Simulation summary

PET-OMat-S (machine-learned potential) run on Mg2InCuAl3Ge2 (space group Amm2) finished: shear sound speed (polycrystalline) = 2.321 km s⁻¹, Debye temperature from elastic constants = 293.0 K
PBEsol run on orthorhombic BeCd2SeTe2 (space group Imm2, orthorhombic) finished: shear sound speed (polycrystalline) = 1.814 km s⁻¹, Debye temperature from elastic constants = 200.1 K
PET-OMAD-S (machine-learned potential) run on orthorhombic Ca4ZnCdN4 (space group Cmmm, orthorhombic) finished: shear sound speed (polycrystalline) = 3.163 km s⁻¹, Debye temperature from elastic constants = 415.1 K
MACE-MPA-0 (machine-learned potential) run on orthorhombic Rh5SiGe2 (space group Pmc21, orthorhombic) finished: shear sound speed (polycrystalline) = 2.691 km s⁻¹, Debye temperature from elastic constants = 372.1 K
BEEF-vdW run on orthorhombic CdZn3STe3 (space group Amm2, orthorhombic) finished: shear sound speed (polycrystalline) = 1.943 km s⁻¹, Debye temperature from elastic constants = 209.8 K
MACE-MPA-0 (machine-learned potential) run on orthorhombic KRbCo4Se4 (space group Cmmm, orthorhombic) finished: shear sound speed (polycrystalline) = 1.860 km s⁻¹, Debye temperature from elastic constants = 223.5 K
r2SCAN run on monoclinic Sr4PdAu3Zn4 (space group Pm, monoclinic) finished: shear sound speed (polycrystalline) = 1.580 km s⁻¹, Debye temperature from elastic constants = 185.0 K
SevenNet-0 (machine-learned potential) run on Cd2SiGeP4 (space group I-4) finished: shear sound speed (polycrystalline) = 2.261 km s⁻¹, Debye temperature from elastic constants = 268.3 K
r2SCAN run on monoclinic Y2Ag2Te3S (space group Cm, monoclinic) finished: shear sound speed (polycrystalline) = 1.982 km s⁻¹, Debye temperature from elastic constants = 217.7 K
PBEsol run on monoclinic SrCO3 (space group P21/m, monoclinic) finished: shear sound speed (polycrystalline) = 2.723 km s⁻¹, Debye temperature from elastic constants = 383.4 K; vs experiment: SrCO3 (Pnma): transverse speed of sound 2.8 km/s (isotropic average from Brillouin elastic constants)
PBEsol run on tetragonal InAl2As2Sb (space group I-4m2, tetragonal) finished: shear sound speed (polycrystalline) = 2.611 km s⁻¹, Debye temperature from elastic constants = 290.1 K
r2SCAN run on orthorhombic Cu2Al4AsPSe4 (space group C222, orthorhombic) finished: shear sound speed (polycrystalline) = 2.915 km s⁻¹, Debye temperature from elastic constants = 347.9 K
PBEsol run on rhombohedral Zr3TeSe2 (space group R32, rhombohedral) finished: shear sound speed (polycrystalline) = 3.101 km s⁻¹, Debye temperature from elastic constants = 372.7 K
r2SCAN run on monoclinic HfZrSi4C6 (space group Cm, monoclinic) finished: shear sound speed (polycrystalline) = 3.835 km s⁻¹, Debye temperature from elastic constants = 557.7 K
SevenNet-0 (machine-learned potential) run on orthorhombic Hf3Ir3Co3AlIn2 (space group Imm2, orthorhombic) finished: shear sound speed (polycrystalline) = 1.381 km s⁻¹, Debye temperature from elastic constants = 185.7 K
r2SCAN run on triclinic Ag2Zn2AlGaSe6 (space group P1, triclinic) finished: shear sound speed (polycrystalline) = 2.036 km s⁻¹, Debye temperature from elastic constants = 235.6 K
GAM run on orthorhombic RbAu2AsS4 (space group I222, orthorhombic) finished: shear sound speed (polycrystalline) = 1.119 km s⁻¹, Debye temperature from elastic constants = 121.0 K
PBEsol run on monoclinic Ba2Ta2O7 (space group C2/m, monoclinic) finished: shear sound speed (polycrystalline) = 1.662 km s⁻¹, Debye temperature from elastic constants = 205.3 K
MACE-MPA-0 (machine-learned potential) run on Ti3Fe3As2P (space group P-6) finished: shear sound speed (polycrystalline) = 3.324 km s⁻¹, Debye temperature from elastic constants = 470.2 K
PBEsol run on tetragonal Co2Ni (space group I41/amd, tetragonal) finished: shear sound speed (polycrystalline) = 3.610 km s⁻¹, Debye temperature from elastic constants = 549.0 K
MACE-MPA-0 (machine-learned potential) run on orthorhombic MnNiFe6Co6 (space group Amm2, orthorhombic) finished: shear sound speed (polycrystalline) = 2.893 km s⁻¹, Debye temperature from elastic constants = 426.5 K
PBEsol run on Cs2PbSn2Te4 (space group C2/m) finished: shear sound speed (polycrystalline) = 1.325 km s⁻¹, Debye temperature from elastic constants = 130.1 K
r2SCAN run on La2CuNiRu2Ge4 (space group C222) finished: shear sound speed (polycrystalline) = 2.523 km s⁻¹, Debye temperature from elastic constants = 318.3 K
PET-OMat-S (machine-learned potential) run on orthorhombic Mg2HfZr3In2 (space group Fmmm, orthorhombic) finished: shear sound speed (polycrystalline) = 2.371 km s⁻¹, Debye temperature from elastic constants = 282.1 K